delafossite LaCuO2 [R-3m] by DD-RSH-CAM => calculated largest gap near EF 4.778 eV, calculated energy gap between occupied and unoccupied states 4.778 eV
Na2MgAlF7 [Imma] by DD-RSH-CAM => calculated largest gap near EF 14.26 eV, calculated energy gap between occupied and unoccupied states 14.26 eV
Zn3Al2Se6 [R3] by HSE06 => calculated largest gap near EF 2.840 eV, calculated energy gap between occupied and unoccupied states 2.840 eV
Ba2OsBiO6 [R-3], Cl on the O site (Cl_O), 1 of 18 replaced by r²SCANh (remark: not the ground state) => calculated largest gap near EF 1.181 eV, calculated energy gap between occupied and unoccupied states 1.181 eV, total magnetization of the cell 8 Bohr magnetons, largest atomic spin magnetic moment 1.625 Bohr magnetons
chalcopyrite CuAlS2 [I-42d], Ge substituting for Al, 1 in 8 by SCAN => calculated largest gap near EF 1.110 eV, calculated energy gap between occupied and unoccupied states 0.000 eV [lab value: undoped CuAlS2 (chalcopyrite, I-42d): band gap 3.5 eV (direct)]
moissanite-6H (SiC), Ir on the Si site (Ir_Si) (site 2 of 3), 1 of 24 replaced by HSE06 => calculated largest gap near EF 0.951 eV, calculated energy gap between occupied and unoccupied states 0.055 eV, total magnetization of the cell 1 Bohr magnetons, largest atomic spin magnetic moment 0.341 Bohr magnetons [lab value: undoped SiC (α (mainly 6H), P63mc): band gap 2.86 eV (298 K)]
CaAl2O4 [P2_1/m], Bi on the Ca site (Bi_Ca), 1 of 4 replaced by HSE06 => calculated largest gap near EF 2.710 eV, calculated energy gap between occupied and unoccupied states 1.867 eV, total magnetization of the cell 1 Bohr magnetons
scheelite-type CaMoO4, N on the O site (N_O), 12.5% N doping by mBJ (remark: doubtful) => calculated largest gap near EF 2.313 eV [lab value: undoped CaMoO4 (I41/a): band gap 3.87 eV (powder, optical band gap)]
LaInO3 [P2_1/m] by r2SCAN => calculated largest gap near EF 2.899 eV, calculated energy gap between occupied and unoccupied states 2.899 eV
GaTaO4 [I4_1md], neutral O monovacancy (V_O) (next to 2 Ga and 1 Ta), supercell size: 48 atoms by RS-DDH => calculated largest gap near EF 3.318 eV, calculated energy gap between occupied and unoccupied states 3.318 eV [lab value: undoped GaTaO4 (P2/c): band gap 4.61 eV (powder, diffuse reflectance)]
LiSrCrF6 [P312], neutral Cr interstitial, 27-atom cell by DD-RSH-CAM (remark: doubtful) => calculated largest gap near EF 5.749 eV
Cu3PSe4 [Pmn21] by HISS => calculated largest gap near EF 1.914 eV, calculated energy gap between occupied and unoccupied states 1.914 eV [lab value: band gap 1.35 eV (optical band gap)]